Relaxed structures from a DFT study of interstitial Co in PbTiO3 (P4mm)

They can include metastable forms and reference structures, such as a clean host or a free molecule. Learned potentials proposed many of the starting structures, and made any amorphous part.

A periodic cell (CoO36Pb12Ti12, charge +1), relaxed in DD-RSH-CAM with forces of up to 0.14 eV/Å left:
61
Lattice="7.6846 -3.8423 4.4826 3.8423 7.6846 -4.4826 -3.8423 7.6846 4.4826" pbc="T T T"
O 3.843 5.773 -2.634
Co 3.84 7.678 -2.613
Ti 5.791 5.729 -2.258
O 1.872 1.885 -0.696
O 1.866 5.682 -0.557
O 5.822 5.691 -0.548
O 1.865 9.666 -0.548
Pb 0.015 7.687 0.148
Pb 7.696 7.662 0.147
Pb 3.822 11.537 0.145
Pb 0.011 11.564 0.137
Pb 0.027 3.814 0.163
Pb 3.843 3.833 0.197
Pb 7.689 3.839 0.167
Pb 3.822 7.66 0.259
O 5.762 0.016 1.647
O 3.834 1.91 1.739
O 7.693 1.917 1.695
O 5.767 3.829 1.724
O 0.002 5.745 1.692
O 3.837 5.741 1.749
O 7.698 5.743 1.706
O 1.902 7.686 1.732
O 5.777 7.674 1.698
O 0.002 9.625 1.68
O 3.834 9.619 1.701
O 1.917 11.547 1.702
O 1.905 0 1.845
O 1.907 3.826 1.756
O -0.001 1.899 1.851
O 9.617 3.838 1.856
Ti 5.762 9.606 2.059
Ti 5.776 1.914 2.165
Ti 9.574 1.884 2.218
Ti 1.903 5.767 2.183
Ti 5.779 5.756 2.166
Ti 9.574 5.791 2.227
Ti 1.906 9.622 2.155
Ti 1.946 1.946 2.252
O 5.829 -1.972 3.771
O -1.981 5.826 3.793
O 5.847 9.684 3.773
O 5.808 1.874 3.873
O 1.885 5.795 3.892
O 5.812 5.785 3.874
O 1.907 9.635 3.864
O 1.947 1.936 3.962
Pb 3.855 3.856 4.576
Pb -0.032 7.713 4.633
Pb 3.836 7.711 4.607
O 3.858 1.918 6.095
O 5.769 3.848 6.112
O 1.924 3.861 6.093
O 3.85 5.783 6.089
O 5.767 -0.018 6.18
O -0.013 5.784 6.166
O 5.77 7.704 6.15
Ti 1.912 5.788 6.54
Ti 5.782 1.911 6.562
Ti 5.785 5.789 6.554
Pb 3.838 3.856 8.323

A periodic cell (CoO36Pb12Ti12, charge +1, net moment 2 μB), relaxed in DD-RSH-CAM with forces of up to 0.18 eV/Å left:
61
Lattice="7.6846 -3.8423 4.4826 3.8423 7.6846 -4.4826 -3.8423 7.6846 4.4826" pbc="T T T"
O 3.84 5.688 -2.581
Co 3.849 7.669 -2.56
Ti 5.814 5.707 -2.242
O 1.862 1.88 -0.711
O 1.841 5.656 -0.532
O 5.856 5.657 -0.537
O 1.836 9.696 -0.542
Pb 0.014 7.691 0.129
Pb 7.697 7.673 0.118
Pb 3.827 11.526 0.119
Pb 0.026 3.797 0.176
Pb 3.86 3.842 0.188
Pb 7.709 3.829 0.186
Pb 0.004 11.585 0.151
Pb 3.82 7.656 0.336
O 5.74 0.011 1.643
O 3.845 1.94 1.737
O 7.681 1.887 1.698
O 5.787 3.837 1.734
O 0.005 5.74 1.695
O 3.846 5.768 1.735
O 7.697 5.77 1.706
O 1.917 7.686 1.713
O 5.759 7.677 1.672
O 0.002 9.635 1.685
O 3.834 9.589 1.677
O 1.942 11.536 1.702
O 1.936 3.839 1.76
O 1.989 0.006 1.897
O 0.01 1.974 1.898
O 9.542 3.828 1.902
Ti 5.768 9.612 2.042
Ti 5.774 1.91 2.166
Ti 9.56 1.869 2.245
Ti 1.896 5.76 2.178
Ti 5.794 5.755 2.163
Ti 9.558 5.813 2.237
Ti 1.9 9.629 2.153
Ti 1.961 1.958 2.272
O 5.831 -1.984 3.756
O -1.989 5.837 3.779
O 5.854 9.693 3.754
O 5.805 1.873 3.875
O 1.882 5.792 3.887
O 5.819 5.788 3.871
O 1.903 9.641 3.86
O 1.972 1.956 3.981
Pb 3.861 3.86 4.55
Pb -0.054 7.719 4.648
Pb 3.822 7.703 4.594
O 3.856 1.915 6.076
O 5.774 3.847 6.092
O 1.911 3.855 6.07
O -0.012 5.763 6.149
O 3.838 5.782 6.066
O 5.742 7.694 6.146
O 5.756 -0.011 6.174
Ti 5.781 1.912 6.549
Ti 1.9 5.786 6.523
Ti 5.782 5.79 6.539
Pb 3.824 3.867 8.244

A periodic cell (CoO36Pb12Ti12, net moment 1 μB), relaxed in DD-RSH-CAM with forces of up to 0.17 eV/Å left:
61
Lattice="7.6846 -3.8423 4.4826 3.8423 7.6846 -4.4826 -3.8423 7.6846 4.4826" pbc="T T T"
O 3.937 5.687 -2.561
Co 3.832 7.666 -2.57
Ti 5.831 5.708 -2.209
Ti 1.897 5.726 -2.133
O 1.866 1.89 -0.698
O 5.886 5.663 -0.497
O 1.832 9.728 -0.506
O 1.859 5.664 -0.355
Pb 0.048 7.69 0.122
Pb 7.712 7.68 0.117
Pb 3.836 11.54 0.11
Pb 0.061 3.834 0.173
Pb 7.747 3.826 0.234
Pb 3.858 3.879 0.178
Pb -0.003 11.608 0.205
Pb 3.823 7.665 0.324
O 5.739 0.016 1.643
O 3.848 1.945 1.732
O 7.64 1.903 1.687
O 5.783 3.861 1.745
O 0.006 5.754 1.706
O 3.862 5.787 1.726
O 7.7 5.821 1.719
O 1.936 7.702 1.71
O 5.764 7.695 1.659
O 0.024 9.629 1.705
O 3.85 9.591 1.668
O 1.988 11.532 1.727
O 1.947 3.835 1.771
O 1.988 0.018 1.93
O 0.024 1.978 1.947
O 9.537 3.934 1.916
Ti 5.781 9.627 2.025
Ti 1.901 5.768 2.14
Ti 5.795 1.923 2.162
Ti 5.81 5.767 2.159
Ti 1.911 9.642 2.159
Ti 1.983 1.97 2.288
Ti 9.568 5.838 2.27
O 5.835 -1.966 3.749
O 5.864 9.7 3.743
O -1.982 5.856 3.774
O 5.827 1.877 3.878
O 1.884 5.799 3.855
O 5.834 5.803 3.867
O 1.91 9.648 3.868
O 2.008 1.984 3.994
Pb 3.882 3.889 4.535
Pb 3.862 7.734 4.62
Pb -0.038 7.727 4.652
O 3.839 5.792 6.046
O 3.867 1.92 6.06
O 1.903 3.864 6.051
O 5.796 3.855 6.063
O 0.002 5.774 6.139
O 5.759 7.651 6.139
O 5.766 0.012 6.169
Ti 5.789 1.927 6.544
Ti 1.915 5.798 6.52
Ti 5.793 5.802 6.545
Pb 3.823 3.852 8.275
